[r2SCAN+SOC] tetragonal TiZn [P4/mmm, tetragonal]: density of electronic states g(E) within roughly 0.2 eV on either side of the Fermi level = 0.963 states/eV per atom, mean carrier speed at the Fermi energy = 3.105 10⁵ m/s, polarization-averaged intraband plasma energy = 4.485 eV, Drude plasma frequency for light polarized in the basal plane = 4.638 eV, c-axis unscreened plasma energy = 4.162 eV, directionally averaged resistivity–mean free path product = 9.095 10⁻¹⁶ Ω m²
[GGA-PBEsol] Ca2Cd3ZnO6 [C2] (remark: doubtful): hole effective mass (harmonic mean over directions) = 2.199 m0
[RPA@r2SCAN] rhombohedral ZnAlPSe [R3m, rhombohedral]: ΔHf = -0.85 eV/atom
[RS-DDH+SOC] tetragonal LuTaO4 [I4_1/a, tetragonal], in the LuVO4 lattice: calculated band-gap energy = 6.67 eV
[GGA-PBEsol] cotunnite HfO2 [Pnma, orthorhombic], (001) in-plane biaxial strain of -2.4%: V/N = 9.5 A^3/atom; vs observed: unstrained HfO2 (P21/c): volume = 11.53 Å³/atom (diffraction)
[r2SCAN meta-GGA] rhombohedral Mg2Cd3SSe4 [R3m, rhombohedral]: a = 4.244 Å, lattice parameter c = 52.07 Å, calculated density = 4.501 g/cm3, average nearest-neighbour interatomic distance = 2.582 Å, min. Mg–1NN distance = 2.535 Å, longest Mg–neighbour distance in the first coordination sphere = 2.579 Å
[PBEsol+SOC] rhombohedral NaRhF6 [R-3, rhombohedral]: total magnetic moment per atom = 0.25 μB per atom
[r2SCAN0] CsCl-type SrO: calculated smallest direct gap = 5.427 eV, energy difference ΔE vs. the rock salt (B1) structure = 384.8 meV atom⁻¹; vs observed: SrO (NaCl type, Fm-3m): smallest direct gap = 5.79 eV (single crystal, 2 K, direct gap at X point)
[GGA-PBEsol] trigonal Nb2TiSiC4 [P3m1, trigonal], ε_[11-20] = +0.8%, uniaxial (remark: without LO-TO splitting): highest-frequency Γ mode without LO–TO splitting = 701 cm^-1
[HSE06+D3(BJ)] 1T-NbTe2 [P-3m1, trigonal], ε_[11-20] = +1.5%, uniaxial: calculated band-gap energy = 0.00 eV; vs observed: unstrained NbTe2 (phase not stated): band gap = 0 eV (metallic, no gap)
[rMS-RPBEl] trigonal ScInAl2O6 [P-3m1, trigonal]: conduction-band effective mass = 0.44 m0
[GGA-PBEsol] 2H-ZnS, +2.25% [0001]/[1-100] shear strain: strain-induced change in total energy = 0.869 meV atom⁻¹, shearing stress (τ) = 0.643 GPa
[optB86b-vdW] orthorhombic Ca2Mg2SnGe [Imma, orthorhombic] (remark: doubtful: it includes the strain energy of another functional's geometry): ΔHf = -0.58 eV/atom
[PBEsol+SOC] tetragonal Y2ZnGa [P4/mmm, tetragonal]: density of electronic states g(E) within roughly 0.2 eV on either side of the Fermi level = 0.695 states/eV per atom, mean carrier speed at the Fermi energy = 3.365 10⁵ m/s
[r2SCAN meta-GGA] KSrNb2O6 [P4/mmm]: ΔHf = -2.98 eV/atom
[GGA-PBEsol] cubic TiRu3 [Pm-3m, cubic]: V/N = 13.8 A^3/atom